Simulation summary

MgCr3VSe8 [R3m] by r2SCAN (remark: doubtful: the gap is so narrow that the bands may be inverted) -> electron effective mass 1.39 m_0
Cd5BeSe4Te2 [P3m1, no. 156] by r2SCAN -> lowest zone-centre optic mode frequency (negative when imaginary) 19.15 1/cm
Y2BiO2 [I4/mmm, no. 139] by MACE-MPA-0 (machine-learned potential) -> bulk modulus B 67 GPa
Ga2AsSb [Amm2] by SevenNet-0 (machine-learned potential) -> total energy with respect to the I-42d-ordered phase 5.448 meV/atom
AuRhGeS4 [Imma, no. 74] by LC-ωPBE -> calculated minimum direct band gap 5.712 eV, median of the optical transition energies 9.143 eV
C6H8B2Te4 [P-1, no. 2] by rVV10 (remark: without LO-TO splitting) -> highest Γ-point phonon frequency 3087 1/cm
Hg2GeSe4 [I-42m, no. 121] by evGW0@r2SCAN -> optical absorption threshold at 10 per micron 2.524 eV, optical reflectivity at a wavelength of 589 nm 26.93 %, refractive index n (λ = 589 nm) 3.133, Im(ñ) at 589 nm 0.261, refractive index n (λ = 193 nm) 2.025, Im(ñ) at 193 nm 1.664
Au2AlBO4 [I-4, no. 82] by vdW-DF2 -> cell volume per atom 12.2 A^3/atom
CaV2O6 [C2/m, no. 12], (001)-plane biaxial strain: -2.4% by r2SCAN -> elastic strain energy 5.462 meV/atom, average in-plane stress (tensile positive) -2.429 GPa
nickeline (NiAs), (0001)-plane biaxial strain: +2.25% by r2SCAN+SOC -> density of states N(E) averaged over approximately EF ± 0.2 eV 0.571 states/eV per atom, ⟨vF⟩ 5.432 10⁵ m/s
InAl3P4 [Amm2], +1% biaxial strain in the (100) plane by PBEsol -> calculated energy band gap 1.20 eV
V2GeO6 [C2/m], no spin by r2SCAN -> calculated energy band gap 0.00 eV
Ca2LaPt2PdGa3 [Amm2, no. 38], at a pressure of 9 GPa by HSE12 -> calculated energy band gap 0.00 eV
BaNbAs2 [P6_3/mmc, no. 194] by HSE06 -> density of states N(E) averaged over approximately EF ± 0.2 eV 0.487 states/eV per atom
CaSn3 [Pm-3m] by PBEsol -> cell volume per atom 25.8 A^3/atom; vs measured: volume 26.49 Å³/atom (diffraction)
Ru3Co2 [I4/mmm], +2.4% uniaxial strain along [001] by PBEsol -> elastic strain energy 5.879 meV/atom, uniaxial stress (+ tensile, − compressive) 6.792 GPa